First-principles data

crystal; symmetry; method; theoretical smallest direct gap [eV]; expt.
CdZn3O4; P3m1; HSEsol; 1.586; CdZn3O4 (alloy, P63mc): band gap = 2.46 eV (film, near-band-edge luminescence)